Calculated properties

| formula | symmetry | theory | V/N [A^3/atom] | measured |
|---|---|---|---|---|
| rhombohedral RbY3S4 | R-3m, #166 | r²SCAN+rVV10 | 23.7 | - |
| tetragonal Rb2MgI2Cl2 | I4/mmm, #139 | r²SCAN+rVV10 | 33.0 | - |
| triclinic TmLuO2(O2) | P-1, #2 | r²SCAN+rVV10 | 13.9 | - |
| cubic ZnNi6O8 | Fm-3m, #225 | DFT-r2SCAN | 11.4 | - |
| cubic Ti7CuC6N2 | Fm-3m, #225 | DFT-r2SCAN | 9.9 | - |
| trigonal SrO | P-3m1, #164 | revTPSS | 17.3 | SrO (Fm-3m): volume 17.01 Å³/atom (diffraction) |
| tetragonal K8Hg2In5VTe16 | P-42m, #111 | r²SCAN+rVV10 | 33.5 | - |
| tetragonal Sr3TiO5 | P4/ncc, #130 | DFT-r2SCAN | 16.1 | - |
| triclinic Y5TaWO12 | P-1, #2 | DFT-r2SCAN | 13.4 | - |
| tetragonal CuAlZrS4 | P4122, #91 | DFT-r2SCAN | 19.0 | - |
| monoclinic LiSrCaMg2ScN4 | P21/m, #11 | DFT-r2SCAN | 13.8 | - |
| cubic BaLa2O4 | Fd-3m, #227 | DFT-r2SCAN | 20.6 | - |
| triclinic Pb2TiOF6 | P1, #1 | DFT-r2SCAN | 14.4 | - |
| natisite-type Li2VSiO5 | - | DFT-r2SCAN | 9.9 | volume 9.98 Å³/atom (293 K, diffraction) |
| tetragonal RbInO2 | I-42d, #122 | r²SCAN+rVV10 | 18.7 | - |
| cubic NbAl12 | Im-3, #204 | DFT-r2SCAN | 17.1 | - |
| triclinic Cs2Pt(TeO3)Cl2 | P-1, #2 | r²SCAN+rVV10 | 24.7 | - |
| Nb11ReSi24 | C222 | DFT-r2SCAN | 14.4 | - |
| hexagonal La7Rh6 | P63/m, #176 | DFT-r2SCAN | 26.8 | - |
| orthorhombic BaAg2SnS4 | I222, #23 | r²SCAN+rVV10 | 24.7 | volume 24.78 Å³/atom (diffraction) |
| triclinic Sr15SnW8O40 | P1, #1 | r²SCANh | 13.8 | - |
| cubic KCu3S2 | Fd-3m, #227 | r²SCAN+rVV10 | 20.4 | KCu3S2 (C2/m): volume 18.23 Å³/atom (diffraction) |
| CaNd3Ta2N6 | C2/m | DFT-r2SCAN | 13.8 | - |
| trigonal Ni4Co2O5(O2) | P-3m1, #164 | r²SCAN+U | 9.4 | - |
| monoclinic La23TcO25(O2)11F | Pm, #6 | DFT-r2SCAN | 15.4 | - |
| cubic Cu6Sn4Si6P12S | I-43m, #217 | r²SCAN+rVV10 | 18.5 | - |
| MgBe2Te2Se | P3m1 | r²SCAN+rVV10 | 23.6 | - |
| Nb3B2 | P4/mbm | MS2 | 12.6 | - |
| trigonal Ni4TiGeRe4Te2O28 | P312, #149 | r²SCAN+U+rVV10 | 12.7 | - |
| PbPdO2 | Imma | r²SCAN+rVV10 | 14.9 | volume 15.05 Å³/atom (diffraction) |
| hexagonal Hf4AlC3 | P63/mmc, #194 | DFT-r2SCAN | 14.6 | - |
| MgPdAl | Pnma | DFT-r2SCAN | 16.6 | - |